{"compound": "cobalt monoboride", "system": "slab model of the (010) surface, about 11 Å thick, with C for the outermost B", "method": "GGA-PBEsol", "workfunction [eV]": 4.50}
{"compound": "strontium disilicide", "space_group": "P4332, cubic", "system": "(001) surface plane, 4.9 Å film", "method": "GGA-PBEsol", "mean nearest-neighbour (NN) spacing [Å]": 2.602, "separation of the film's two opposite outermost atomic planes [Å]": 3.495, "separation of the closest pair of atoms [Å]": 2.323}
{"compound": "CaSc2CO2", "space_group": "I4/mmm", "system": "(100) surface, 5.9 Å film", "method": "GGA-PBEsol", "calculated electronic band gap [eV]": 0.00}
{"compound": "Mg2SSe", "space_group": "R3m", "system": "(11-20) surface, 6.1 Å film", "method": "GGA-PBE", "calculated smallest direct gap [eV]": 2.840}
{"compound": "In3P2Sb", "space_group": "P3m1, trigonal", "system": "(11-20) surface plane, 4.3 Å film", "method": "HSE", "ionisation energy [eV]": 5.55}
{"compound": "Al2Mg", "space_group": "Fd-3m, cubic", "system": "neutral aluminum antisite on the magnesium site, 48-atom cell", "method": "GGA-PBE", "DOS within ~0.4 eV of E_F [states/eV per atom]": 0.388}
{"compound": "GeSi3O8", "space_group": "P2/m, monoclinic", "system": "bismuth on the silicon site (site 2 of 2), 1 in 12", "method": "r²SCAN", "calculated largest gap near E_F [eV]": 2.315, "calculated energy separation between the highest filled and lowest empty states [eV]": 0.486}
{"compound": "Ta2HfC3", "space_group": "P-3m1, trigonal", "method": "GGA-PBE", "unit-cell edge length a [Å]": 3.203, "length of lattice vector c [Å]": 7.842, "theoretical density [g/cm^3]": 13.73, "mean nearest-neighbour (NN) spacing [Å]": 2.256, "separation of the closest pair of atoms [Å]": 2.245}
{"compound": "wurtzite zinc monoxide", "method": "PBE+D3", "calculated smallest direct gap [eV]": 0.751, "lab value": "band gap = 3.37 eV (wurtzite, bulk)"}
{"compound": "ScInN2", "space_group": "P4/mmm", "system": "(110) surface, 9.1 Å film", "method": "HSE", "CBM depth below vacuum [eV]": 3.30}
{"compound": "Cu3Au-type InAg3", "system": "neutral silver antisite on the indium site, 32-atom cell, In-rich", "method": "LAK", "remark": "doubtful: it includes the strain energy of another functional's geometry", "defect formation energy [eV]": -0.81}
{"compound": "SnCuO2", "space_group": "P4mm, tetragonal", "system": "isolated sheet, 1 layer", "method": "PBE+U", "remark": "doubtful", "DOS within ~0.2 eV of E_F [states/eV per atom]": 0.302}
{"compound": "Mo3W2", "space_group": "C2/m, monoclinic", "method": "PET-OMat-S (machine-learned potential)", "ΔE_f [eV per atom]": -0.01}
{"compound": "Al2GaAs3", "space_group": "I-4m2", "system": "(100) surface, 6.0 Å film", "method": "GGA-PBEsol", "calculated smallest direct gap [eV]": 0.612}
{"compound": "fergusonite lanthanum orthoniobate", "space_group": "C2/c, monoclinic", "method": "SevenNet-0 (machine-learned potential)", "remark": "doubtful: this method may have relaxed the cell to another structure than the given one", "average volume per atom [Å³ per atom]": 14.5, "lab value": "volume = 13.85 Å³/atom (diffraction)"}
{"compound": "NiPdGe2", "space_group": "Pmn21, orthorhombic", "system": "(100) surface plane, 3.5 Å film", "method": "GGA-PBEsol", "workfunction [eV]": 4.87}